Computed values

When Li<sub>2</sub>SnGeSe<sub>4</sub> (Cm, monoclinic) is calculated with HSE, the calculated band gap is 2.1 eV.
We ran SevenNet-l3i5 (machine-learned potential) on GaBiO<sub>4</sub> (Cmmm, orthorhombic) and found that its lowest optical phonon at the zone centre (negative if imaginary) is 109.3 cm⁻¹.
When MnFePtGa (F-43m) is calculated with GGA-PBEsol, the net magnetic moment is 1.0 μB/atom.
When Ti<sub>2</sub>N (P-31m, trigonal) is calculated with r²SCAN, the formation energy is -1.4 eV/atom. As measured, Ti2N (P42/mnm) has a formation enthalpy of -397.4 kJ/mol (handbook value quoted as experimental).
We ran PBE0 on Sc<sub>2</sub>AlN<sub>3</sub> (I4/mmm, tetragonal) (-1% (001) biaxial strain) and found that its calculated band gap is 2.0 eV.
We ran r²SCAN on CuHg<sub>2</sub>As<sub>2</sub>O<sub>8</sub> (P-1, triclinic) (remark: doubtful) and found that its hole mass (harmonic mean over directions) is 3.208 m_e.
We ran MACE-MPA-0 (machine-learned potential) on Hf<sub>4</sub>Au<sub>4</sub>InGa<sub>3</sub> (P-43m, cubic) and found that its bulk modulus is 113 GPa.
When Sr<sub>2</sub>Cu<sub>3</sub>Ge (R-3m, rhombohedral) is calculated with r²SCAN (remark: without LO-TO splitting), the highest zone-center phonon frequency is 163 cm-1.
We ran PET-MAD-S 1.6 (machine-learned potential) on ScYPt<sub>2</sub> (Amm2, orthorhombic) (remark: without LO-TO splitting) and found that its highest zone-center phonon frequency is 201 cm-1.
When CoTiNi<sub>2</sub>N (P4/mmm, tetragonal) is calculated with GGA-PBEsol (remark: doubtful), the volume is 11 Å³/atom.
We ran GGA-PBEsol on In<sub>4</sub>Al<sub>2</sub>PSb<sub>5</sub> (P3m1, trigonal) (+1.5% (0001) biaxial strain) (remark: without LO-TO splitting) and found that its highest zone-center phonon frequency is 317 cm-1.
When Pb3SSe2 (C2/c) is calculated with DFT-LDA (remark: without LO-TO splitting), the highest zone-center phonon frequency is 189 cm-1.
We ran GGA-PBEsol on TaTiW<sub>6</sub> (Cmmm, orthorhombic) and found that its elastic Debye temperature is 331.8 K.
We ran MN15-L on In<sub>3</sub>AlSb<sub>2</sub>As<sub>2</sub> (Pmm2, orthorhombic) and found that its mean electron effective mass is 0.04 m_e.
We ran DFT-LDA on HfMoGe<sub>4</sub> (C2/m, monoclinic) (remark: doubtful: it includes the strain energy of another functional's geometry) and found that its formation energy is -0.3 eV/atom.
When Y2SiBr2 (R-3m) is calculated with HSE06+D3(BJ), the formation energy is -1.7 eV/atom.